Simulation summary

| formula | symmetry | system | functional | remark | result | experiment |
|---|---|---|---|---|---|---|
| AuCuIn4 | P4/mmm | +1% biaxial strain in the (110) plane | DFT-LDA | - | near-Fermi-level density of states (DOS, window half-width ≈ 0.2 eV) 0.326 states/eV per atom; strain-induced change in total energy 0.890 meV/atom; mean biaxial stress (tension positive) 1.042 GPa | - |
| ordered Mg0.25Cd0.25Zn0.5S | Cm | under biaxial strain of +0.8% in the (001) plane | PET-OMat-S (machine-learned potential) | - | strain-induced change in total energy 0.759 meV/atom; mean biaxial stress (tension positive) 0.673 GPa | - |
| ordered Cd0.75Zn0.25Te | R3m | - | MACE-MPA-0 (machine-learned potential) | - | isotropic shear modulus μ (Hill approximation) 13.04 GPa; E_Hill 34.88 GPa; second-order elastic constant C11 56.30 GPa; second-order elastic constant C12 26.45 GPa; second-order elastic constant C13 22.68 GPa; second-order elastic constant C33 66.11 GPa | - |
| BaSrZn2SiAl | P3m1 | - | HSE06 hybrid DFT | doubtful: the average over energy may be far from the value at the Fermi level itself, and can even change the other way | near-Fermi-level density of states (DOS, window half-width ≈ 0.2 eV) 0.412 states/eV per atom | - |
| ZnK4Sb2 | R-3m | under biaxial strain of -1% in the (10-10) plane | vdW-DF-cx | - | computed min. direct gap 1.043 eV | - |
| Cs2SrPbCl6 | Fm-3m | - | DFT-LDA | - | volume per atom 33.6 Å³ per atom | - |
| ordered Mo0.75W0.25O3 | P1 | (001) biaxial strain, ε_∥ = +3%, ε_⊥ = 0 | r2SCAN+SOC | - | strain-induced change in total energy 6.562 meV/atom; mean biaxial stress (tension positive) 2.437 GPa | - |
| Zn6Pd3Ta2Zr | Imm2 | - | DFT (PBEsol) | - | lowest zone-centre optic mode frequency (negative when imaginary) 32.70 cm⁻¹ | - |
| Pd3Ta | P63/mmc | - | EAM (force field) | - | volume per atom 15.7 Å³ per atom | Pd3Ta (I4/mmm): volume = 15.01 Å³/atom (diffraction) |
| ZnCaSiTe4 | I-4 | - | HLE17 | - | conduction-band effective mass 1.95 m₀ | - |
| AlVO4 | P2/c | - | HSE06 hybrid DFT | doubtful | hole conductivity effective mass (directional harmonic mean) 1.026 m₀ | - |
| Mo3Co | Immm | uniaxial strain ∥ [001]: +1% | DFT-LDA | - | near-Fermi-level density of states (DOS, window half-width ≈ 0.2 eV) 1.248 states/eV per atom; Fermi-surface average of v_F 2.972 10⁵ m/s; spin polarization P close to the Fermi level -19.24 %; max. atomic spin moment m_s 0.957 Bohr magnetons | - |